Computed values

Pt3Ge2 in Pnma
functional: r2SCAN
ΔE<sub>f</sub>: -0.44 eV/atom

orthorhombic Ti<sub>7</sub>ZrO<sub>16</sub> in No. 71
functional: r2SCANh
atomic volume: 10.6 Å³ per atom

orthorhombic CdSiN<sub>2</sub> in No. 33
functional: an optimally tuned hybrid with spin-orbit coupling
calculated energy gap: 3.23 eV

tetragonal SnMgCu<sub>2</sub>Te<sub>4</sub> in No. 121, temperature: 300, mass of: Mg, mass: 65.4
functional: Boltzmann equation in PET-MAD, on a structure that the potential relaxed and DFT didn't, with Mg's mass set to 65.4
average lattice thermal conductivity at 300 K from the Boltzmann transport equation (machine-learned potential, mass of one element changed): 6.63 W m-1 K-1
lattice thermal conductivity along the most conductive direction at 300 K from the Boltzmann transport equation (machine-learned potential, atomic mass of one element changed): 6.98 W m-1 K-1
lowest directional κ<sub>L</sub> at 300 K from the phonon Boltzmann transport equation using a machine-learning interatomic potential, with one element's mass modified: 5.94 W m-1 K-1
ratio of maximum to minimum directional lattice thermal conductivity at 300 K from the Boltzmann transport equation with a machine learning potential and a modified atomic mass for one element: 1.18
average κ<sub>L</sub> at 300 K without isotope scattering (MLIP, BTE, one element's mass altered): 6.77 W m-1 K-1
mean relative phonon linewidth at 300 K (BTE, machine-learning potential, one element's mass changed): 1.28 %

orthorhombic Sc<sub>3</sub>As<sub>2</sub> in No. 62
functional: r2SCAN
ρ<sub>calc</sub>: 4.60 g cm⁻³
E<sub>compound</sub> − E<sub>competing</sub> phases: 9 meV atom⁻¹
cohesive energy of the solid: 4.88 eV/atom
D(E<sub>F</sub>): 0.64 per eV per atom

monoclinic BiGd<sub>3</sub>O<sub>3</sub> in No. 12
functional: r2SCAN
net magnetic moment μ: 0.00 μB/atom

Fe2P-type Pt<sub>2</sub>Ge
functional: optB86b-vdW
ρ<sub>calc</sub>: 16.48 g cm⁻³
E<sub>compound</sub> − E<sub>competing</sub> phases: 30 meV atom⁻¹
D(E<sub>F</sub>): 0.20 per eV per atom

hexagonal Ga<sub>2</sub>NiZr<sub>6</sub> in No. 189
functional: r2SCAN
remark: the magnetic order is undecided
maximum local magnetic moment: 0.05 μ_B
magnetisation μ<sub>0M</sub>: 0.05 T
Fermi-level spin polarization magnitude: 19 %
energy by which FM order is favored over the best competing order: 0.0 meV per magnetic atom

Y5Zr3N8 in R-3m, neutral N vacancy, N-rich
functional: r2SCAN
E<sub>form</sub>: 4.22 eV

hexagonal Au<sub>2</sub>Pd<sub>3</sub>Y in No. 191
functional: r2SCAN
ΔE<sub>f</sub>: -0.55 eV/atom

monoclinic In<sub>8</sub>Ag<sub>8</sub>OTe<sub>7</sub>Se<sub>8</sub> in No. 5
functional: HSEsol
ΔE<sub>f</sub>: -0.45 eV/atom

orthorhombic RuHg<sub>12</sub>Mg<sub>3</sub>S<sub>16</sub> in No. 42
functional: r2SCAN+rVV10
ρ<sub>calc</sub>: 6.58 g cm⁻³
E<sub>compound</sub> − E<sub>competing</sub> phases: 140 meV atom⁻¹
cohesive energy of the solid: 2.61 eV/atom

CrB4 in Pnnm
functional: a learned potential, quasi-harmonic to first order, on a structure that the potential relaxed and DFT didn't
orientationally averaged coefficient of linear thermal expansion α at 300 K from a machine-learned interatomic potential: 5.2 ppm/K
average linear CTE (300–1000 K, MLIP): 7.7 ppm/K
average Grüneisen parameter at 300 K from a machine-learning potential: 1.28
α<sub>V</sub> K<sub>T</sub> (300 K, ML potential): 4.03 MPa/K
MLIP-predicted coefficient of thermal expansion α<sub>a</sub> at 300 K: 6.0 ppm/K
linear thermal expansivity parallel to b at T = 300 K (machine-learned force field): 3.8 ppm/K

tetragonal PdVTi<sub>2</sub> in No. 131
functional: r2SCAN
atomic volume: 15.3 Å³ per atom

trigonal AlGaAg<sub>2</sub>O<sub>4</sub> in No. 164, (10-10) face
functional: r2SCAN
remark: with the H2O split
H<sub>2</sub>O adsorption energy at a metal or metalloid cation site: -0.93 eV
relative energy of adsorption ΔE<sub>ad</sub>(CO) − ΔE<sub>ad</sub>(H<sub>2</sub>O) at a surface metal or metalloid ion: 0.54 eV

Sr2MnSbO6 in I4/m
functional: r2SCAN+U
ρ<sub>calc</sub>: 5.95 g cm⁻³
E<sub>compound</sub> − E<sub>competing</sub> phases: -23 meV atom⁻¹

wurtzite InP
functional: r2SCAN
atomic volume: 25.8 Å³ per atom
measured: InP (F-43m): volume 25.03 Å³/atom (diffraction)

Ca6Pd5 in C2/m
functional: r2SCAN
ρ<sub>calc</sub>: 4.59 g cm⁻³
E<sub>compound</sub> − E<sub>competing</sub> phases: 49 meV atom⁻¹
cohesive energy of the solid: 3.60 eV/atom
D(E<sub>F</sub>): 0.31 per eV per atom

hcp Os, (10-10) face
functional: r2SCAN
surface energy σ: 3.70 J/m^2

rhombohedral Al<sub>2</sub>BaSb<sub>2</sub>O<sub>7</sub> in No. 155, (0001) face
functional: r2SCAN+rVV10
electron affinity (semilocal DFT): 1.21 eV
IE (semilocal DFT): 4.90 eV

tetragonal NiMg<sub>4</sub> in No. 87, interstitial H
functional: r2SCAN
binding energy of a single interstitial H atom: 0.22 eV
relaxation volume of one H interstitial: 2.3 Å³
net cell magnetic moment change ΔM for one added H atom: 0.00 μ_B

rhombohedral Cu<sub>4</sub>SrAs<sub>2</sub> in No. 166, (10-11) face
functional: PBEsol
work function φ: 3.92 eV

orthorhombic RuV<sub>2</sub>Ge in No. 40, (131) face
functional: r2SCAN
surface energy σ: 2.38 J/m^2

triclinic HfBa<sub>12</sub>Na<sub>15</sub>As<sub>16</sub> in No. 1
functional: r2SCAN+rVV10
ΔE<sub>f</sub>: -1.00 eV/atom

hexagonal CoMnGe in No. 186, (0001) face
functional: r2SCAN
surface energy σ: 1.32 J/m^2

rhombohedral V<sub>2</sub>KTe<sub>3</sub> in No. 166, (10-17) face
functional: r2SCAN+rVV10
surface energy σ: 0.55 J/m^2

zircon-type VYO<sub>4</sub>, (100) face
functional: HSE06, as a correction to r2SCAN
HSE06 electron affinity: 4.19 eV
ionisation potential at the HSE06 level: 8.68 eV

tetragonal Cu<sub>4</sub>CaP<sub>2</sub> in No. 136, (211) face
functional: r2SCAN
surface energy σ: 1.00 J/m^2

orthorhombic Ag<sub>3</sub>AsSe<sub>4</sub> in No. 31
functional: r2SCAN
atomic volume: 25.3 Å³ per atom

orthorhombic Sn<sub>15</sub>GeO<sub>32</sub> in No. 69
functional: B3LYP
calculated energy gap: 2.82 eV

tetragonal NbTe<sub>4</sub> in No. 124, (100) face
functional: BEEF-vdW, on RPBE's structures
energy of adsorption E<sub>ad</sub> of hydrogen at the BEEF-vdW level: 0.41 eV
energy of adsorption E<sub>ad</sub> of sulfur at the BEEF-vdW level: 0.55 eV
BEEF-vdW adsorption energy difference (H minus S): -0.14 eV

Sr2Ag2ZrS5 in C2/m
functional: HSE06 with spin-orbit coupling
calculated energy gap: 1.15 eV